| Formula | Space group | System | Method | Remark | Result | experiment |
|---|---|---|---|---|---|---|
| PtSbAs | Pbca | (111) surface | r²SCAN+rVV10 | - | work function 4.86 eV | - |
| LaY₃Hf₂Ta₂N₁₀ | P1, No. 1 | - | HSEsol | - | volume 12.9 Å³ per atom | - |
| Cs₂LiAlAsP | C2/m, No. 12 | - | hybrid DFT (HSE06) | - | calculated band gap 2.18 eV | - |
| VBO₄ | Pnma, No. 62 | - | r²SCAN+rVV10 | - | volume 12.1 Å³ per atom | - |
| Ac₃Os₄Ge₁₃(100) | I4̄m2, No. 119 | - | DFT (r2SCAN) | perhaps lowered by a distortion | surface energy 0.94 J/m² | - |
| SrZn₃O₄ | P2/c, No. 13 | - | r²SCAN+rVV10 | - | volume 13.5 Å³ per atom | - |
| Mg6Zn5In2Sb2O18F2 | I-4 | ion: Mn2+ | a hybrid's calculation of manganese's light (HSE06 ΔSCF on r²SCAN+U's structure, scaled to measurement) | - | energy of Mn²⁺'s emission 2.6 eV | - |
| Sr₃Ir₈Ge₇Si | P4mm, No. 99 | - | DFT (r2SCAN) | - | volume 19.4 Å³ per atom | - |
| ReO2 | Pbcn | - | DFT (r2SCAN) | - | density 11.60 g/cm³; energy above competing phases -76 meV/atom; cohesive energy 5.98 eV/atom | density = 11.61 g/cm³ (orthorhombic, from unit cell, X-ray) |
| Li₂BeO₂ | I4̄2d, No. 122 | neutral oxygen vacancy | DFT (r2SCAN) | - | change of the net moment by a vacancy 0.00 μB | - |
| VO₂F·H₂O | Pc, No. 7 | - | r²SCAN+rVV10 | - | volume 9.1 Å³ per atom | - |
| Gd₂HfO₅ | Cmcm, No. 63 | - | DFT (r2SCAN) | - | density 7.42 g/cm³; energy above competing phases 55 meV/atom; cohesive energy 7.30 eV/atom | - |
| NbVO₅(011) | Pnma, No. 62 | - | DFT (r2SCAN) | - | surface energy 0.54 J/m² | - |
| GaAlIr2Te8 | P2/m | - | r²SCAN+D4 | - | density 8.18 g/cm³; energy above competing phases 84 meV/atom; states at Fermi level 0.43 per eV per atom | - |
| Pb₂HfO₆ | P4₂/mnm, No. 136 | neutral oxygen vacancy | DFT (r2SCAN) | - | change of the net moment by a vacancy 0.00 μB | - |
| CaMn₂As₂ | P3̄m1, No. 164 | - | DFT (r2SCAN) | - | volume 21.5 Å³ per atom | - |